Simulation summary

orthorhombic MgCdZn2O4 [Ima2] / MACE-MPA-0 (machine-learned potential) / energy of formation -1.72 eV/atom
orthorhombic Be3MgO4 [Amm2] / DFT (PBE) / hole mass (harmonic mean over directions) 1.311 m_e
monoclinic ordered W0.875Mo0.125 [C2/m], (001)-plane biaxial strain: +1% / PET-OMAD-S (machine-learned potential) / volume 15.8 Å³/atom
tetragonal SrPbTi2S6 [P4/mmm] / DFT (PBEsol) / density of states within about 0.2 eV of the Fermi level 0.288 states/eV per atom
monoclinic CuNi3Sn2Bi [Cm], +1% strain applied along the [001] axis / PET-OMat-S (machine-learned potential) / energy relative to the unstrained cell 0.330 meV/atom / uniaxial stress, positive in tension 0.574 GPa
tetragonal KIn2CP [P4mm] / DFT (PBEsol) / energy of formation 0.46 eV/atom
tetragonal Li2SrGeS4 [I-42m], (001)-plane biaxial strain: -1.6% / DFT-LDA / volume 19.4 Å³/atom; vs expt.: unstrained Li2SrGeS4 (I-42m): volume 20.73 Å³/atom (293 K, diffraction)
hexagonal AlB3N2P2 [P-6m2] / LDA (VWN) / calculated smallest direct gap 0.591 eV